Calculated properties

We ran MS0 on Lu$_{6}$Te$_{2}$S [C2/m] (remark: doubtful: it includes the strain energy of another functional's geometry) and found that its E$_{f}$ is -0.84 eV per atom.
When Nb$_{2}$PdSe$_{4}$ [C2/m] is calculated with DFT-PBEsol, the E$_{f}$ is -0.76 eV per atom.
When Sc$_{2}$Se$_{2}$Te [Immm] (-0.5% (001) biaxial strain) is calculated with SCAN+rVV10, the harmonic average of the effective mass of holes over crystal directions is 0.245 m₀, the strain energy is 0.664 meV/atom and the avg. in-plane stress (+ = tension) is -0.709 GPa.
We ran DFT-r2SCAN on Au$_{5}$Cu$_{3}$ [I4mm] (pressure: 4 GPa) and found that its DOS within ~0.2 eV of E$_{F}$ is 0.257 states/eV per atom.
When Ti$_{2}$InN [R$\bar{3}$m] is calculated with r²SCAN+rVV10, the DOS within ~0.2 eV of E$_{F}$ is 0.555 states/eV per atom and the mean magnitude of the group velocity on the Fermi surface is 2.734 10⁵ m/s.
When tin monotelluride [P6$_{3}$/mmc] (NiAs-type starting geometry) is calculated with DFT (LDA), the DOS within ~0.2 eV of E$_{F}$ is 0.174 states/eV per atom and the mean magnitude of the group velocity on the Fermi surface is 5.824 10⁵ m/s.
We ran DFT-PBEsol on Ti$_{4}$C$_{3}$Sn [R$\bar{3}$m] and found that its cell volume per atom is 12.3 Å^3/atom.
We ran PET-MAD-S 1.6 (machine-learned potential) on Ba$_{3}$Ca$_{3}$CdAu$_{4}$ [Cm] and found that its lowest zone-center optical phonon frequency (negative if imaginary) is 38.54 cm⁻¹.
When Zr$_{3}$Nb$_{3}$Ir$_{2}$ [Pmm2] (under +3.38% shear between [100] and [001]) is calculated with r²SCAN+rVV10+SOC, the DOS within ~0.2 eV of E$_{F}$ is 0.790 states/eV per atom.
When Rh$_{2}$NiAl$_{4}$ [R$\bar{3}$m] is calculated with DFT-r2SCAN, the elastic stiffness c33 is 262.2 GPa, the elastic stiffness c44 is 76.68 GPa, the Hill-averaged Poisson ratio is 0.288, the longitudinal wave velocity of the polycrystalline aggregate is 6.644 km/s, the polycrystalline shear wave velocity is 3.622 km/s and the Debye temperature from elastic constants is 497.3 K.
When SrCuMg2F8 [Cmmm] is calculated with DFT-PBEsol, the net magnetic moment μ is 0.08 Bohr magnetons per atom.
When Mn$_{6}$NiBi$_{2}$ [P$\bar{6}$2m] is calculated with DFT-HSE06 (remark: doubtful), the spin polarisation of the electronic states near the Fermi level is 20.31 %.
We ran evGW0@r²SCAN on ordered Mg$_{0.5}$Zn$_{0.5}$CN$_{2}$ [R$\bar{3}$m] and found that its computed energy gap is 5.26 eV.
We ran HISS on C$_{13}$H$_{10}$N$_{4}$O$_{5}$ [C2] (pressure: 1 GPa) and found that its computed lowest direct band-gap energy E$_{dir}$ is 3.217 eV.
When lanthanum indium mercury sulfide (LaInHgS3) [Cmcm] is calculated with BEEF-vdW, the E$_{f}$ is -1.05 eV per atom.
We ran HISS on Sc$_{2}$Pt$_{9}$Ga [P4/mmm] and found that its DOS within ~0.4 eV of E$_{F}$ is 0.464 states/eV per atom.
We ran PET-MAD-S 1.6 (machine-learned potential) on ordered Hf$_{0.25}$Ti$_{0.75}$Si [Pmmm] (uniaxially strained by -1% along [100]) and found that its strain energy is 0.787 meV/atom and its σ (uniaxial, tension positive) is -1.694 GPa.
When lanthanum iron oxide [R$\bar{3}$c] (spin-parallel state) is calculated with DFT-PBEsol, the cell volume per atom is 11.1 Å^3/atom. Measurements on LaFeO3 (Pnma) find a volume of 12.14 Å³/atom (275 K, diffraction).
We ran PET-OMat-S (machine-learned potential) on FeCuSi [P6$_{3}$/mmc] (remark: not the ground state) and found that its elastic stiffness c44 is 47.83 GPa, its Hill-averaged Poisson ratio is 0.393, its longitudinal wave velocity of the polycrystalline aggregate is 5.277 km/s, its polycrystalline shear wave velocity is 2.215 km/s and its Debye temperature from elastic constants is 330.0 K.
We ran MACE-MPA-0+D3(BJ) (machine-learned potential) on C$_{4}$H$_{5}$NO$_{4}$Se [P$\bar{1}$] and found that its G$_{Hill}$ is 6.23 GPa, its aggregate Young's modulus Y (VRH) is 16.44 GPa and its Hill-averaged Poisson ratio is 0.320.
When HfWNbC$_{3}$ [P3m1] is calculated with DFT-PBEsol, the E$_{f}$ is -0.54 eV per atom.
When ordered Mg$_{0.5}$Hg$_{0.5}$S$_{0.25}$Se$_{0.75}$ [R3m] is calculated with PET-OMat-S (machine-learned potential), the bulk modulus B$_{0}$ is 45 GPa.
We ran DFT-r2SCAN on Cd$_{4}$HfSiO$_{8}$ [P2/m] and found that its volumetric mass density is 7.735 g/cc, its mean distance to the closest neighbouring atom is 2.037 Å, its cell parameter a is 5.527 Å, its b lattice parameter is 3.087 Å, its unit cell dimension c is 9.882 Å and its conventional unit cell angle β is 93.10 °.
When manganese aluminium boride MAB phase (uniaxially strained by +1% along [001]) is calculated with CHGNet 0.3.0 (machine-learned potential), the cell volume per atom is 9.3 Å^3/atom. Measurements on unstrained Mn2AlB2 (Cmmm) find a volume of 9.35 Å³/atom (diffraction).
We ran DFT-PBEsol on U$_{2}$Ta [P6/mmm] and found that its elastic stiffness c13 is 65.68 GPa, its elastic stiffness c33 is 375.4 GPa, its elastic stiffness c44 is 126.7 GPa, its Hill-averaged Poisson ratio is 0.197, its longitudinal wave velocity of the polycrystalline aggregate is 4.201 km/s and its polycrystalline shear wave velocity is 2.581 km/s.
We ran vdW-DF3-opt2 on a 2D sheet of ordered SnSe$_{0.5}$Te$_{0.5}$ and found that its conduction band minimum below the vacuum level is 3.56 eV.
We ran DFT-PBEsol on ordered Ba$_{0.5}$Ca$_{0.5}$Y$_{2}$O$_{4}$ [F$\bar{4}$3m] and found that its harmonic average of the effective mass of holes over crystal directions is 1.759 m₀, its G$_{Hill}$ is 39.26 GPa, its aggregate Young's modulus Y (VRH) is 105.8 GPa, its elastic stiffness c11 is 151.7 GPa and its elastic stiffness c12 is 97.90 GPa.
We ran PET-MAD-S 1.6+D3(BJ) (machine-learned potential) on ordered ZnS$_{0.5}$Te$_{0.5}$ [I$\bar{4}$2d] and found that its cell volume per atom is 23.3 Å^3/atom.
We ran DFT-PBEsol on ordered Sc$_{0.5}$In$_{0.25}$Al$_{0.25}$N [P4mm] and found that its E$_{f}$ is -1.24 eV per atom.
We ran DFT (LDA) on In$_{3}$N$_{2}$As [I$\bar{4}$m2] and found that its elastic stiffness c33 is 111.0 GPa, its elastic stiffness c44 is 38.88 GPa, its Hill-averaged Poisson ratio is 0.367, its Vickers hardness predicted by an empirical model is 4.418 GPa, its longitudinal wave velocity of the polycrystalline aggregate is 4.608 km/s and its polycrystalline shear wave velocity is 2.113 km/s.
When ordered PbS$_{0.25}$Te$_{0.75}$ [R$\bar{3}$m] (+3% (0001) biaxial strain, out-of-plane dimension fixed) is calculated with DFT-r2SCAN, the strain energy is 17.35 meV/atom and the avg. in-plane stress (+ = tension) is 2.691 GPa.
We ran PET-OMat-S (machine-learned potential) on Zr$_{5}$AlC$_{2}$ [P$\bar{6}$m2] and found that its cell volume per atom is 18.1 Å^3/atom.